Q: What does OFR2 give for γ-TiAl [P4/mmm]?
A: The spin magnetic moment of Ti is 0.00 μ_B.

Task: estimate the revTPSS result for cubic Ti<sub>4</sub>Ni<sub>2</sub>O [Fd-3m].
Answer: spin magnetic moment of Ti 0.15 μ_B and spin magnetic moment of Ni 0.09 μ_B

Q: What does revTPSS give for B19 TiPd?
A: The spin magnetic moment of Ti is 0.00 μ_B.

Q: What does B3LYP give for beta-Ti3Au [Pm-3n]?
A: The spin magnetic moment of Ti is 0.41 μ_B.

Task: estimate the vdW-DF3-opt2 result for hexagonal Ti<sub>2</sub>Ga [P6<sub>3</sub>/mmc].
Answer: spin magnetic moment of Ti 0.00 μ_B

Q: What does optB88-vdW give for B2 TiNi [Pm-3m]?
A: The spin magnetic moment of Ti is 0.00 μ_B and the spin magnetic moment of Ni is 0.00 μ_B.

As measured, YTiO3 (Pnma) has an ordered moment of 0.753 μB (for Ti, 2 K, neutron powder diffraction).
Task: estimate the SCAN result for perovskite YTiO<sub>3</sub> [Pnma].
Answer: spin magnetic moment of Ti 0.65 μ_B

Task: estimate the HSE06 result for Ti5Si3 [P63/mcm].
Answer: spin magnetic moment of Ti 0.27 μ_B

Q: What does B3LYP give for C14 TiCr<sub>2</sub>?
A: The spin magnetic moment of Ti is 0.22 μ_B and the spin magnetic moment of Cr is 1.43 μ_B.

Task: estimate the optB88-vdW result for orthorhombic TiOCl [Pmmn].
Answer: spin magnetic moment of Ti 0.00 μ_B

Task: estimate the LAK result for L21 Pd<sub>2</sub>TiIn.
Answer: spin magnetic moment of Ti 0.00 μ_B

Q: What does rVV10 give for spinel LiTi2O4 [Fd-3m]?
A: The spin magnetic moment of Ti is 0.00 μ_B.

Task: estimate the r2SCAN0 result for TiMn<sub>2</sub> Laves phase.
Answer: spin magnetic moment of Ti 1.29 μ_B and spin magnetic moment of Mn 4.27 μ_B

Task: estimate the LDA result for corundum-type Ti<sub>2</sub>O<sub>3</sub> [R-3c].
Answer: spin magnetic moment of Ti 0.00 μ_B

Q: What does r2SCANh give for orthorhombic TiOBr [Pmmn]?
A: The spin magnetic moment of Ti is 0.68 μ_B.

Q: What does LDA give for tetragonal Na<sub>2</sub>Ti<sub>2</sub>As<sub>2</sub>O [I4/mmm]?
A: The spin magnetic moment of Ti is 0.00 μ_B.